Computed values

According to SCC-DFTB (tight binding), Ag (elemental silver) has a mean atomic volume of 19 Å^3/atom. Experiment gives it a volume of 17.05 Å³/atom (293 K, diffraction). At the PBE+D3(BJ) level, a sheet of ZnSnBr6 shows an E_vac − E_CBM of 5.1 eV. According to PBE+rVV10L, neutral interstitial hydrogen in Cu2GaAlO4 [C2/m, no. 12] (+2.4% biaxial strain in the (10-10) plane, 32-atom supercell) (remark: doubtful) has a total spin moment ms of the cell of 0.127 μB and a maximum local spin moment of 0.029 μB. At the PET-OMat-S (machine-learned potential) level, neutral antisite arsenic on the zinc sublattice in ZnSiPAs [R3m, no. 160] (28-atom cell, chemical potentials of the pure elements) shows a formation enthalpy of 1.9 eV. At the PBE+D3(BJ) level, a neutral vacancy on the selenium sublattice (site 2 of 2) in Ga2TeSe [P3m1, no. 156] (32-atom cell, chemical potentials of the pure elements) (remark: doubtful) shows a formation enthalpy of 3.1 eV. According to PBEsol, the Ag2GeS3 (010) surface [Cmc2_1, no. 36] (3.5-Å-thick slab) has an E_vac − E_CBM of 3.7 eV. According to r²SCAN+D4, a neutral Br interstitial in GaSBr [Pmmn] (24-atom cell, from the pure elements) (remark: doubtful: it includes the strain energy of another functional's geometry) has a formation enthalpy of 2.6 eV. At the HSE06 level, CaCl2-type calcium bromide shows a theoretical smallest direct gap of 5.997 eV. According to PBEsol, the (10-10) surface of PbSnS2 [R-3m] (4.8 Å film) has a surface energy σ of 0.3 J/m2. According to MACE-MPA-0 (machine-learned potential), the (100) surface plane of LaNi2B2C (lanthanum nickel borocarbide) [I4/mmm, no. 139] (3.8-Å-thick slab) has a surface energy σ of 1.6 J/m2. At the PET-OMAD-S (machine-learned potential) level, a neutral vacancy on the nitrogen sublattice (site 3 of 3) in Hf2Zr2N3 [R3m, no. 160] (28-atom cell, chemical potentials of the pure elements) shows a formation enthalpy of 3.3 eV. According to LDA, a neutral vacancy on the lead sublattice in 2H-lead(II) iodide ((0001) biaxial strain ε = -3%, 27-atom cell, Pb-rich limit) (remark: doubtful: it includes the strain energy of another functional's geometry) has a formation enthalpy of 3.3 eV. According to PBEsol, a titanium-on-scandium substitution in C15 ScNi2 (on 1 of 8 sublattice sites) has a lattice parameter a of 6.787 Å, a ⟨dNN⟩ (dopant site, 16-fold coordination) of 2.818 Å and a change in cell volume per atom of -1.052 %. At the LDA level, a tellurium-on-selenium substitution (next to 1 Hg and 3 Mg) in MgHgSe2 [R3m, no. 160] (on 1 of 14 sublattice sites) (remark: doubtful: it includes the strain energy of another functional's geometry) shows a substitution energy of 0.7 eV. At the PBE level, the (100) surface plane of MgSiO3 (magnesium metasilicate) [C2/m, no. 12] (20.8-Å-thick slab) shows an IP of 6.5 eV. According to LDA, MoRu3 [P63/mmc] has a lattice parameter a of 5.402 Å, a c of 4.285 Å, a density of 12.24 g cm⁻³, a nearest-neighbor distance averaged over all atoms of 2.649 Å and a min. internuclear distance of 2.648 Å. At the optB88-vdW level, neutral interstitial hydrogen in Pd (palladium) (supercell of 27 atoms) (remark: doubtful) shows a density of states within about 0.4 eV of the Fermi energy of 1.468 states/eV per atom. According to SevenNet-0 (machine-learned potential), the NaCl-type indium monotelluride (001) surface (18.9-Å-thick slab) has a surface energy σ of 0.1 J/m2. According to PBEsol, the In3P2Sb (010) surface [Imm2, no. 44] (19.3-Å-thick slab) has a theoretical Eg of 0.3 eV. At the PET-OMat-S (machine-learned potential) level, a neutral vacancy on the sulfur sublattice (site 3 of 4) in Zr3PtS4Te4 [Pm, no. 6] (24-atom cell, chemical potentials of the pure elements) (remark: doubtful: it includes the strain energy of another functional's geometry) shows a formation enthalpy of 3.4 eV. At the PET-OMAD-S (machine-learned potential) level, Ti2NbTaAl8 [Cm, no. 8] shows a Hill shear modulus of 72.33 GPa, a Young's modulus (Voigt–Reuss–Hill average) of 180.2 GPa, a largest normal-mode wavenumber at the simulation cell's Brillouin-zone center of 394.9 cm⁻¹ and a ΔE_mix vs. Cm Ti3TaAl8 and Cm Nb3TaAl8 of -2.469 meV/atom. According to PBEsol, the ScVB2 (100) surface [Pmn2_1, no. 31] (9.2-Å-thick slab) has a surface energy σ of 2.7 J/m2. According to PBEsol, a neutral vacancy on the aluminum sublattice (3-fold site) in Al2CS [Cm, no. 8] (-1.6% biaxial strain in the (11-20) plane of the ordered structure, 32-atom supercell) has a maximum local spin moment of 0.189 μB. At the LDA level, rutile-type silicon dioxide shows a theoretical Eg of 5.5 eV. When it is measured, the optical gap is 8.75 eV (single crystal, 290 K, optical absorption threshold). At the PBE level, Sc2AlGaO6 [Cm, no. 8] shows an electron band mass of 0.55 m0. According to PET-MAD-S 1.6+D3(BJ) (machine-learned potential), Rb4PdPtC4 [C2/m, no. 12] has a formation energy of -0.1 eV per atom. At the PBEsol level, Al substituting for Zn (site 3 of 3) in Zn3In2O6 [R3m] (16.7% Al) (remark: doubtful) shows a total spin moment ms of the cell of 0.118 μB and a maximum local spin moment of 0.026 μB. At the SevenNet-l3i5 (machine-learned potential) level, the LiIr (11-20) surface [P-6m2, no. 187] (6.6-Å-thick slab) shows a surface energy σ of 2.0 J/m2. At the vdW-DF-cx level, the (11-20) surface plane of CdS (cadmium sulphide) [P6_3/mmc, no. 194] (7.6-Å-thick slab) (remark: doubtful: it includes the strain energy of another functional's geometry) shows a surface energy σ of 0.5 J/m2. At the PET-OMAD-S (machine-learned potential) level, YCuAsP [P4/nmm, no. 129] shows a wavenumber of the lowest-lying optical phonon at the Brillouin zone centre (negative if imaginary) of 66.28 cm⁻¹. At the PBEsol level, RbNaLi2O2 [Pmn21] shows a density of 2.720 g cm⁻³, a nearest-neighbor distance averaged over all atoms of 2.102 Å, a lattice parameter a of 3.439 Å, a cell parameter along the b axis of 6.106 Å, a c of 8.975 Å and a Rb–neighbour distance averaged over the 18 closest atoms of 3.213 Å. At the PBE level, HfZr2TiSi4 [Pm, no. 6] shows a K0 of 144 GPa.